Task: estimate the r²SCAN+rVV10 result for PbPt₂O₆ (space group P3̄1m).
Answer: E_f -0.72 eV/atom

Task: estimate the r²SCAN result for lithium oxychloride (space group R3̄m).
Answer: E_f -1.88 eV/atom

Q: What does r²SCAN give for Gd2O2ClF (space group Amm2)?
A: The E_f is -3.73 eV/atom.

Q: What does r²SCAN give for BaCaPb (space group Pnma)?
A: The E_f is -0.78 eV/atom.

Q: What does r²SCAN+rVV10 give for titanium monochloride (space group R3̄m)?
A: The E_f is -1.46 eV/atom.

Q: What does r²SCAN give for NiRhAs (space group P4/nmm)?
A: The E_f is -0.43 eV/atom.

Q: What does r²SCAN give for PbFCl-type yttrium oxychloride?
A: The E_f is -3.42 eV/atom.
Experiment gives it a formation enthalpy of -1020 kJ/mol, or -3.53 eV/atom (powder, 298 K, oxide melt drop solution calorimetry).

Q: What does r²SCAN+rVV10 give for TlSbO3 (space group P-31c)?
A: The E_f is -1.43 eV/atom.